Calculated properties

compound	space group	case	theory	remark	B_0 [GPa]	lab value
NaCsGeBr6	F-43m	-	DFT-PBEsol	-	14	-
tetragonal Mg₂Bi	No. 139	-	DFT (LDA)	-	46	-
GaAlPBi	Pmm2	-	r2SCAN+rVV10	-	63	-
hexagonal Sn₃P₄	No. 176	-	PET-MAD-S 1.6 (machine-learned potential)	-	48	-
InScN2	P3m1	on the lattice of InAlN2	PET-MAD-S 1.6 (machine-learned potential)	-	252	-
hexagonal Sc₄AgPb	No. 187	-	SevenNet-0 (machine-learned potential)	-	70	-
hexagonal WO₂	No. 194	-	PET-MAD-S 1.6+D3(BJ) (machine-learned potential)	-	90	-
rock-salt InN	Fm-3m	-	DFT (r2SCAN)	-	186	bulk modulus 163 GPa (rock-salt, high-pressure phase, zero-pressure value, energy-dispersive XRD)
cubic Sc₃Tl	No. 221	-	DFT (r2SCAN)	-	64	-
Cu	Fm-3m	-	DFT-PBEsol	-	166	bulk modulus 137 GPa (fcc, 298 K)
monoclinic HfNb	No. 11	-	PET-OMat-S (machine-learned potential)	-	117	-
Ca3PbO	Pm-3m	on the lattice of Ba3PbO	DFT-PBE	-	4	-
monoclinic ordered In₀.₂₅Ga₀.₇₅P	No. 8	-	MACE-MPA-0 (machine-learned potential)	-	77	-
half-Heusler TiFeTe	-	-	DFT-PBE	-	145	-
HfSiC2	P3m1	-	DFT-PBE	-	168	-
VNiSi	F-43m	-	MACE-MPA-0 (machine-learned potential)	-	168	-
CuPt-ordered Ga₀.₅Al₀.₅As	-	-	PET-OMat-S (machine-learned potential)	-	63	-
Y2ScInN4	P2/m	-	DFT-PBEsol	-	180	-
rhombohedral Fe₄CoPt₂Ni	No. 160	-	EAM (force field)	-	224	-
tetragonal ordered Al₀.₅Ga₀.₅BAs₂	No. 111	-	DFT-PBEsol	-	96	-
hexagonal BN	-	-	DFT (LDA)	-	147	bulk modulus 36 GPa (h-BN)
AlB2-type MgB2	P6/mmm	-	PET-OMAD-S (machine-learned potential)	-	153	bulk modulus 151 GPa (X-ray powder diffraction in diamond anvil cell)
H2PbRu2As2O10	C2/m	-	PET-OMat-S (machine-learned potential)	not the ground state	86	-
trigonal ordered Sn₀.₂₅Si₀.₇₅	No. 156	-	PET-MAD-S 1.6 (machine-learned potential)	-	72	-